Computed values

Heusler Pd2TiSn (space group Fm-3m) was studied in OFR2, where its energy of formation equals -0.60 eV/atom.
BaNd2Ti3O10 (space group P21/m) was studied in RPBE, where its energy of formation equals -3.04 eV/atom.
mcconnellite (CuCrO2) was studied in DFT (LDA), where its energy of formation equals -1.60 eV/atom. As measured, CuCrO2 (R-3m) has a formation enthalpy of -670.8 kJ/mol (delafossite 3R, powder, 298 K, third-law analysis of literature emf data with measured heat capacity).
C15 ZrCr2 was studied in BLYP, where its energy of formation equals -0.04 eV/atom.
inverse spinel MgIn2S4 (space group Imma) was studied in revPBE+D3, where its energy of formation equals -0.92 eV/atom.
Within PET-OMATPES (a learned potential that was trained on r2SCAN), at its own relaxed structure and not DFT's, CsCl-type LuPd (space group Pm-3m) is found to have an energy of formation of -1.00 eV/atom.
InF3 (space group R-3c) was studied in PET-MAD (a learned potential that was trained on r2SCAN), at its own relaxed structure and not DFT's, where its energy of formation equals -2.81 eV/atom. Measurements on InF3 (R-3c) find a formation enthalpy of -3.081 eV/atom.
Within optB86b-vdW, BiTeI (space group P3m1) is found to have an energy of formation of -0.35 eV/atom. In the lab, it shows a formation enthalpy of -82.58 kJ/mol (298 K, EMF data of Aliev and Babanly 2008).
Within B3LYP, BaSn2S5 (space group Pccn) is found to have an energy of formation of -0.92 eV/atom.
CuAl2-type Mn2B was studied in DFT-HSE06, where its energy of formation equals 0.18 eV/atom. When Mn2B (I4/mcm) is measured, the formation enthalpy is -91.6 kJ/mol (tetragonal, 298 K).
CsGdCdSe3 (space group Cmcm) was studied in r2SCAN+D4, where its energy of formation equals -1.59 eV/atom.
Within vdW-DF3-opt2, Cs2Hg3I8 (space group Cm) is found to have an energy of formation of -0.68 eV/atom.
Hg3Se2Br2 (space group C2/m) was studied in rVV10, where its energy of formation equals -0.30 eV/atom.
Within SCAN, LaPdBi (space group F-43m) is found to have an energy of formation of -1.14 eV/atom.
Cs3Nb2AsSe11 (space group Cc) was studied in optB88-vdW, where its energy of formation equals -0.81 eV/atom.
orpiment (As2S3) was studied in DFT-PBEsol, where its energy of formation equals -0.14 eV/atom. Experimentally, it has a formation enthalpy of -85.8 kJ/mol (α, orpiment, 298.15 K).